{"compound": "Cs2O", "space_group": "R-3m", "system": "-1% biaxial strain in the (0001) plane", "method": "HSE06@PBE", "calculated smallest direct gap [eV]": 2.354, "measured": "unstrained Cs2O (R-3m): smallest direct gap 2.2 eV (powder, 4.2 K, optical absorption)"}
{"compound": "rock-salt LiBr", "space_group": "Fm-3m", "method": "HSE06@PBE", "calculated smallest direct gap [eV]": 6.294, "measured": "band gap 7.95 eV (NaCl structure)"}
{"compound": "Ca2SeSO6", "space_group": "Pmn21", "method": "DFT (PBE)", "calculated smallest direct gap [eV]": 4.345}
{"compound": "cubic potassium niobate", "system": "ε_biax = -2.25% in the (110) plane", "method": "HSE06@PBE", "calculated smallest direct gap [eV]": 3.904}
{"compound": "MgO₂Pb", "system": "two-dimensional structure, +1% in-plane biaxial strain", "method": "HSE06@PBE", "calculated smallest direct gap [eV]": 3.043}
{"compound": "GeLi₈O₆", "space_group": "P6₃cm", "system": "-0.5% strain applied along the [1-100] axis", "method": "HSE06@PBE", "calculated smallest direct gap [eV]": 5.411}
{"compound": "AlAs₂B", "space_group": "P-4m2", "method": "DFT (PBE)", "calculated smallest direct gap [eV]": 0.726}
{"compound": "Na3AgH4O4", "space_group": "Cm", "method": "HSE06@PBE", "calculated smallest direct gap [eV]": 3.022}
{"compound": "Ba₂Cl₃Hf₂N₃", "space_group": "P-4m2", "method": "DFT-LDA", "calculated smallest direct gap [eV]": 0.216}
{"compound": "2H-silicon carbide", "system": "+1% strain applied along the [0001] axis", "method": "GLLB-SC", "calculated smallest direct gap [eV]": 5.525, "measured": "unstrained SiC (3C, F-43m): smallest direct gap 5.8 eV (X5v-X1c critical point transition, assigned with band calculation, reflectivity)"}
{"compound": "NbO₆TaTl₂", "space_group": "P4/mmm", "system": "+1% strain applied along the [110] axis", "method": "DFT-LDA", "remark": "doubtful: the gap is so narrow that the bands may be crossed or inverted", "calculated smallest direct gap [eV]": 0.061}
{"compound": "Li₂OS", "space_group": "P6₃mc", "method": "r2SCAN meta-GGA", "calculated smallest direct gap [eV]": 0.314}